DFT results

[PET-MAD-S 1.6 (machine-learned potential)] caesium orthovanadate [No. 121]: cell volume per atom = 25.7 A^3/atom
[PET-OMAD-S (machine-learned potential)] Na2MgSnSe4 [I-4] (remark: doubtful: it relaxed to a cell whose proportions differ from the given one's by over 8%): cell volume per atom = 28.6 A^3/atom
[MACE-MPA-0 (machine-learned potential)] ZnCuY2As2O2 [No. 115], +1.6% biaxial strain in the (110) plane: cell volume per atom = 17.0 A^3/atom
[r2SCAN] Ni2VSi2 [No. 127]: cell volume per atom = 11.5 A^3/atom
[r2SCAN] LaAg2Ca [No. 71]: cell volume per atom = 26.3 A^3/atom
[PBEsol] beta-gallia [No. 12], -1.2% biaxial strain in the (100) plane: cell volume per atom = 10.5 A^3/atom [lab value: unstrained Ga2O3 (C2/m): volume 10.44 Å³/atom (273 K, diffraction)]
[r2SCAN] Cd2AgZr [No. 123]: cell volume per atom = 20.4 A^3/atom
[MS-PBEl] Sr2MgAlIn2 [Cm], +0.75% uniaxial strain along [010]: cell volume per atom = 29.6 A^3/atom
[PBEsol] YB [No. 63]: cell volume per atom = 17.8 A^3/atom
[HSE06] Sc2PBi [P63/mmc], at 1.5 GPa: cell volume per atom = 22.1 A^3/atom
[r2SCAN] BiScS3 [No. 161]: cell volume per atom = 24.0 A^3/atom
[r2SCAN] ordered Li0.5Na0.5Cl [No. 122]: cell volume per atom = 24.3 A^3/atom
[HISS] HfHgLaAs3 [No. 11]: cell volume per atom = 23.4 A^3/atom
[r2SCAN] SrAg6F8 [R-3], -3% uniaxial strain along [1-100]: cell volume per atom = 15.6 A^3/atom
[PBEsol] La2SeO5 [No. 39], at 8 GPa: cell volume per atom = 14.8 A^3/atom
[CHGNet 0.3.0 (machine-learned potential)] Li2NiO2 [P-3m1]: cell volume per atom = 8.7 A^3/atom [lab value: Li2NiO2 (Immm): volume 9.39 Å³/atom (diffraction)]
[PBEsol] Zn3Hg3Mg2S8 [No. 156]: cell volume per atom = 22.3 A^3/atom
[HSE06] SnIn2BeAs2P2 [No. 5]: cell volume per atom = 23.8 A^3/atom
[HISS] SnBa4GeSeS7 [No. 1]: cell volume per atom = 29.4 A^3/atom
[MACE-MPA-0 (machine-learned potential)] In2Ag2SnSb [P4mm]: cell volume per atom = 25.0 A^3/atom
[MACE-MPA-0 (machine-learned potential)] Sr3Mg3As4P2 [No. 189]: cell volume per atom = 25.1 A^3/atom
[PBEsol] Ac4SeS3Cl4 [No. 215]: cell volume per atom = 28.6 A^3/atom
[MACE-MPA-0 (machine-learned potential)] Rh2RuTa [No. 123]: cell volume per atom = 14.9 A^3/atom
[PBEsol] Ga4SeSTe4 [P1]: cell volume per atom = 28.6 A^3/atom